First-principles data

| Compound | Space group | Case | measured | Functional | Remark | Result |
|---|---|---|---|---|---|---|
| 2H delafossite copper aluminum oxide | - | pressure: 4 GPa | - | DFT-r2SCAN | - | theoretical minimum direct band gap 2.838 eV |
| CsAlS2 | C2/c | - | - | DFT-PBEsol | - | lowest ω_opt(Γ) (< 0 if imaginary) 36.04 cm^-1; mean electronic dielectric constant ε_∞ 3.620; orientationally averaged refractive index in the long-wavelength limit 1.903 |
| NaCd2InSe3S | Cm | - | - | DFT-HSE06 | - | theoretical bandgap energy 2.02 eV |
| CsNaS | P-6m2 | - | - | DFT-r2SCAN | - | average lattice thermal conductivity at 300 K 1.490 W m⁻¹ K⁻¹; lattice contribution to the thermal conductivity normal to the c axis at 300 K 1.797 W m⁻¹ K⁻¹; lattice thermal conductivity κ_L along c at 300 K 0.876 W m⁻¹ K⁻¹; mean κ_lat of the monoisotopic crystal at T = 300 K 1.492 W m⁻¹ K⁻¹ |
| Sr2ZnCdO2Se2 | Cm | - | - | DFT-r2SCAN | without LO-TO splitting | ω_max(Γ) 514 cm^-1 |
| MgZr2Ir3 | P4/mmm | - | - | DFT-HSE06 | - | cell volume per atom 16.8 Å3/atom |
| LaNiGe | P-6m2 | - | - | PET-OMat-S (machine-learned potential) | - | bulk modulus K 82 GPa |
| half-Heusler ScPdSb | - | - | band gap 0.23 eV | PBEsol+DMFT | - | theoretical bandgap energy 0.21 eV |
| yttrium fluorosulfide | Pnma | - | - | HSE06+BSE | - | binding energy E_b of the lowest-energy direct exciton 0.672 eV; lowest bright exciton energy 3.721 eV; BSE refractive index at 589 nm 2.331 |
| W2CoCu | Pmm2 | on the lattice of W2CoPt | - | r2SCAN+rVV10 | - | electronic density of states near the Fermi level (within about 0.2 eV) 0.756 states/eV per atom; average electron speed at the Fermi level 3.445 10⁵ m/s |
| SrZnInGa2 | Imm2 | - | - | DFT-PBEsol | - | electronic density of states near the Fermi level (within about 0.2 eV) 0.289 states/eV per atom; modulus of rigidity (Hill average) 30.48 GPa; polycrystalline Young's modulus (Hill) 76.84 GPa; ħω_p (directional average) 5.324 eV; direction-averaged resistivity scaling figure of merit (ρ_0λ) 16.33 10⁻¹⁶ Ω m²; Hill-averaged Poisson ratio 0.261 |
| Ti4CN2 | I-4m2 | - | - | r2SCAN+D3(BJ)-ATM+SOC | - | electronic density of states near the Fermi level (within about 0.2 eV) 0.654 states/eV per atom |
| Ga2ScAsS3 | Cm | - | - | DFT-r2SCAN | doubtful | mean electronic dielectric constant ε_∞ 6.242; orientationally averaged refractive index in the long-wavelength limit 2.498 |
| CsRbGaInO4 | P2/m | - | - | r2SCAN+D3(BJ) | - | formation enthalpy -1.71 eV atom⁻¹ |
| Cr6PdPtN2 | Fm-3m | +4.5% [001]/[110] shear strain | - | DFT-PBEsol | doubtful | spin polarisation of the electronic states near the Fermi level 5.28 %; σ_shear 6.100 GPa |
| alpha-silicon nitride | - | - | optical gap 5.6 eV (powder, diffuse reflectance edge) | evGW@r2SCAN | - | theoretical bandgap energy 6.82 eV |